DFT results

Calculations on CaBi2 in Cmcm with r²SCAN yield a volume of 31 Å³ per atom. In experiments on CaBi2 (Cmcm), the volume is 30.82 Å³/atom (diffraction). With PET-OMAD-S+D3(BJ) (machine-learned potential), we obtain for Sc4Sb3AsSe8Te4 in R3m a volume of 24 Å³ per atom. Calculations on rock-salt TiC in Fm-3m with PBEsol yield a volume of 10 Å³ per atom. As measured, TiC (Fm-3m) has a volume of 10.13 Å³/atom (diffraction). With PET-OMAD-S (machine-learned potential), we obtain for PbSnS2 in P4/mmm a volume of 25 Å³ per atom. Calculations on Ga2In2SSe3 in Cm with PBE+D3(BJ) yield a volume of 26 Å³ per atom. Calculations on rock-salt titanium(III) nitride in Fm-3m with LDA yield a volume of 9 Å³ per atom. In the lab, TiN (Fm-3m) shows a volume of 9.51 Å³/atom (diffraction). Calculations on Ni12CoFeMn2 in I4/mmm with MEAM (force field) yield a volume of 11 Å³ per atom. Calculations on ordered Sn0.25Si0.75 in Pmma with PBEsol yield a volume of 23 Å³ per atom. With PBEsol, we obtain for ordered Zn0.25Cd0.75O in Pm-3m a volume of 12 Å³ per atom. With MACE-MPA-0 (machine-learned potential), we obtain for Ta2ScYO8 in P2 a volume of 13 Å³ per atom. Calculations on zinc-blende hafnium(IV) carbide in F-43m with LDA yield a volume of 15 Å³ per atom. Calculations on lanthanum orthotantalate (LaTaO4) in I-4m2 with r²SCAN yield a volume of 16 Å³ per atom. In experiments on LaTaO4 (Cmc21), the volume is 13.61 Å³/atom (diffraction). Calculations on SnGeSi in P3m1 with PBEsol yield a volume of 26 Å³ per atom. Calculations on ordered InAs0.4Sb0.6 in R3m with PET-OMat-S (machine-learned potential) yield a volume of 34 Å³ per atom. Calculations on 4H-Au in P63/mmc with PET-MAD-S 1.6 (machine-learned potential) yield a volume of 18 Å³ per atom. In the lab, Au (Fm-3m) shows a volume of 16.88 Å³/atom (293 K, diffraction). Calculations on SnHfO4 in C2/m with MACE-MPA-0 (machine-learned potential) yield a volume of 14 Å³ per atom. Calculations on Zn2MgSrRb4F12 in I4/mmm with PBEsol yield a volume of 15 Å³ per atom. Calculations on manganese monoarsenide (MnAs) in Pnma with PBEsol yield a volume of 14 Å³ per atom. With PBEsol, we obtain for ordered Ta0.25Nb0.75P in C2 a volume of 16 Å³ per atom. Calculations on Al2InAs2Sb in Imm2 with PBEsol yield a volume of 26 Å³ per atom. Calculations on Sb2S3 in C2/m with r2SCAN+D3(BJ) yield a volume of 25 Å³ per atom. Experimentally, Sb2S3 (Pnma) has a volume of 24.33 Å³/atom (225 K, diffraction). Calculations on Nb3SrO6 in R3m with r²SCAN yield a volume of 12 Å³ per atom. Calculations on TiSi3O8 in Immm with rigid-ion Morse (force field) yield a volume of 9 Å³ per atom. Calculations on AlNbO4 in Cmmm with PBE yield a volume of 11 Å³ per atom.